DFT (PBEsol) gives Co5Se8 [F-43m, cubic] a volume of 17 Å³ per atom.
DFT (PBEsol) gives Ba2Ca7 [P-31m] a volume of 44 Å³ per atom.
r2SCAN meta-GGA gives MgCdO2 [Pmmn] a volume of 11 Å³ per atom.
DFT (PBEsol) gives CeSeCl [P4/nmm, tetragonal] a volume of 23 Å³ per atom.
MACE-MPA-0 (machine-learned potential) gives orthorhombic PbCaO3 a volume of 14 Å³ per atom.
r2SCAN meta-GGA gives Ga2GeO [Fdd2, orthorhombic] a volume of 17 Å³ per atom.
PET-OMat-S (machine-learned potential) predicts that Al3FeLa3Si2 [P-62m, hexagonal] has a volume of 21 Å³ per atom.
DFT (PBEsol) predicts that Na3AsS4 [Pmn21, orthorhombic] has a volume of 27 Å³ per atom.
DFT (PBEsol) predicts that GaPrMg [P-62m, hexagonal] has a volume of 23 Å³ per atom. In experiments on GaPrMg (P-62m), the volume is 24.39 Å³/atom (diffraction).
DFT (PBEsol) predicts that Al2In2CaSrSe8 [P422, tetragonal] has a volume of 27 Å³ per atom.
rVV10 predicts that YHBrI [P-3m1, trigonal] has a volume of 25 Å³ per atom.
DFT (PBEsol) gives CrRu5 [P1] a volume of 13 Å³ per atom.